SbSeI (Pnma): theory against experiment

Volume
- calculated, r2SCAN-L: 33.97 Å³/atom
- calculated, DFT (PBEsol): 30.87 Å³/atom
- calculated, SevenNet-0+D3(BJ) (machine-learned potential): 31.11 Å³/atom
- calculated, r2SCAN+rVV10: 32.02 Å³/atom
- calculated, vdW-DF3-opt2: 31.44 Å³/atom
- calculated, DFT-LDA: 29.44 Å³/atom
- calculated, DFT (PBE): 36.13 Å³/atom
- calculated, PET-OMat-S+D3(BJ) (machine-learned potential): 30.74 Å³/atom
- calculated, PBE+D3: 30.79 Å³/atom
- calculated, DFT (r2SCAN): 33.91 Å³/atom
- calculated, MS2: 32.82 Å³/atom
- calculated, vdW-DF2: 37.54 Å³/atom
- calculated, hybrid DFT (HSE06): 33.96 Å³/atom
- calculated, PBE0: 34.57 Å³/atom
- expt.: 31.15 Å³/atom (diffraction)